Computed values

MACE-MPA-0 (machine-learned potential) run on trigonal CdHgSSe (space group P3m1) finished: V/N = 28.6 Å³ per atom
MACE-MPA-0 (machine-learned potential) run on monoclinic gold indium tin antimonide Au₄In₄Sn₃Sb (space group Pm) finished: shear modulus (VRH average) = 13.41 GPa, Young's modulus (Voigt–Reuss–Hill average) = 37.48 GPa, largest normal-mode wavenumber at the simulation cell's Brillouin-zone center = 130.3 cm^-1, ΔH_mix relative to AuInSn (Amm2) and AuInSb (Amm2) = -2.349 meV per atom, νH = 0.397, polycrystalline longitudinal sound velocity = 2.911 km/s
DFT-PBEsol run on SnGeSeTe (space group Cm), (010) surface, 6.3 Å film finished: calculated minimum direct band gap = 0.586 eV
MACE-MPA-0 (machine-learned potential) run on Li2BiNbO6 (space group R-3), (11-20) surface, 10.3 Å film finished: surface energy = 0.67 J/m^2
DFT-PBE run on orthorhombic tridymite (silicon(IV) oxide) (space group C222₁), (110) surface plane, film thickness 13.2 Å finished: calculated minimum direct band gap = 1.591 eV; vs lab value: bulk SiO2 (P42/mnm): optical gap = 8.75 eV (single crystal, 290 K, optical absorption threshold)
DFT-PBE run on rhombohedral Sn₂Se₃S (space group R3̄m) finished: polycrystalline shear wave velocity = 1.990 km/s, Debye temperature (elastic) = 218.3 K
DFT-PBEsol run on CoCuAl2, (110) film, about 10 Å thick, with Ni for the outermost Al finished: density of states N(E) averaged over approximately EF ± 0.2 eV = 0.866 states/eV per atom, spin polarization P close to the Fermi level = -41.50 %, maximum spin magnetic moment on a single atom = 1.451 μB
DFT-PBEsol run on orthorhombic titanium iridium oxide TiIrO₄ (space group Cmmm) finished: density of states N(E) averaged over approximately EF ± 0.4 eV = 0.363 states/eV per atom, shear modulus (VRH average) = 99.82 GPa, Young's modulus (Voigt–Reuss–Hill average) = 265.6 GPa, νH = 0.331
DFT-PBE run on trigonal titanium tantalum nitride TiTaN₂(101̄0) surface (space group P3̄m1), film thickness 5.1 Å finished: vacuum work function = 4.11 eV
DFT-HSE06 run on rhombohedral BiSbTe₃ (space group R3m) finished: calculated E_gap = 0.32 eV
DFT-PBEsol run on Rb2CdI4 (space group I4/mmm) finished: enthalpy of formation = -1.25 eV atom⁻¹
HSE06@PBE run on monoclinic zirconium hafnium oxide ZrHfO₄(010) surface (space group P2₁/m), film thickness 5.2 Å finished: ionization energy = 6.57 eV
PET-OMAD-S (machine-learned potential) run on orthorhombic In₃PAs₂ (space group Imm2) finished: enthalpy of formation = -0.20 eV atom⁻¹
DFT-PBE run on tetragonal palladium nickel germanide PdNiGe (space group P4/nmm) finished: enthalpy of formation = -0.45 eV atom⁻¹
PBE+D3(BJ) run on TiSnS4 (space group C2/m) finished: a-axis lattice constant = 12.68 Å, b-axis lattice constant = 3.523 Å, unit-cell edge length c = 6.244 Å, mass per unit volume = 3.989 g cm⁻³, nearest-neighbor distance averaged over all atoms = 2.467 Å, angle β between the conventional lattice vectors a and c = 118.4 °
DFT-PBEsol run on orthorhombic hafnium titanium nitride HfTiN(010) surface (space group Cmmm), film thickness 3.8 Å finished: vacuum work function = 3.30 eV
DFT-r2SCAN run on Hf3Zr3N4O6 (space group Cm), neutral Zr vacancy (site 3 of 3), 32-atom cell finished: average outward displacement of the defect's nearest neighbors = 0.133 Å, largest host-atom relaxation distance = 0.235 Å
EAM (force field) run on L12 Cu₃Au(111) surface, film thickness 11.0 Å finished: surface energy = 1.32 J/m^2
WC run on Li3Ag (space group Fm-3m), neutral Ag vacancy, 32-atom cell, Li-rich (remark: doubtful: it includes the strain energy of another functional's geometry) finished: ΔEf = 0.30 eV
DFT-PBE run on rhombohedral scandium aluminum nitride ScAlN₂ (space group R3̄m), neutral missing Sc atom, supercell size: 28 atoms, reference: pure elements finished: ΔEf = 8.23 eV
DFT-PBE run on RbKGeF6 (space group P3m1), (11-20) surface, 8.8 Å film finished: ionization energy = 7.97 eV
DFT-PBE run on orthorhombic Ta₂AsP(010) surface (space group Imm2), film thickness 6.8 Å finished: surface energy = 2.41 J/m^2
DFT-PBEsol run on monoclinic Nb₄AsP₃ (space group C2) finished: density of states N(E) averaged over approximately EF ± 0.4 eV = 0.271 states/eV per atom
EAM (force field) run on cubic AlCo₃ intermetallic (space group Pm3̄m) finished: shear modulus (VRH average) = 42.08 GPa, Young's modulus (Voigt–Reuss–Hill average) = 114.2 GPa, ΔH_mix from the Fm3̄m end members Al and Co = 12.04 meV per atom, νH = 0.357
DFT-PBE run on orthorhombic lanthanum orthotantalate(010) surface, film thickness 15.0 Å finished: surface energy = 0.66 J/m^2
DFT-PBEsol run on cubic LuYOsAg intermetallic (space group F4̄3m), (110) surface plane, film thickness 7.2 Å finished: surface energy = 1.48 J/m^2
optB88-vdW run on WVS4 (space group Pmmn), sheet, 1 layer finished: vacuum work function = 5.94 eV
PET-OMAD-S (machine-learned potential) run on monoclinic tantalum niobium carbide TaNbC₂(100) surface (space group C2/m), film thickness 11.1 Å finished: surface energy = 3.33 J/m^2
PET-OMat-S+D3(BJ) (machine-learned potential) run on γ-trisilicon tetranitride (space group Fd3̄m) finished: enthalpy of formation = -1.19 eV atom⁻¹; vs lab value: formation enthalpy = -776 kJ/mol (powder, oxide melt drop solution calorimetry)
r2SCAN+rVV10 run on hexagonal CaFCl(112̄0) surface (space group P6₃/mmc), film thickness 7.9 Å finished: calculated E_gap = 6.12 eV
DFT-r2SCAN run on monoclinic molybdenum cobalt sulfide Mo₂CoS₄(001) surface (space group C2/m), film thickness 5.4 Å (remark: doubtful: it includes the strain energy of another functional's geometry) finished: surface energy = 1.83 J/m^2
HSE06@PBE run on trigonal Ga₂AlP₂As(112̄0) surface (space group P3m1), film thickness 5.9 Å finished: E_vac − E_CBM = 4.73 eV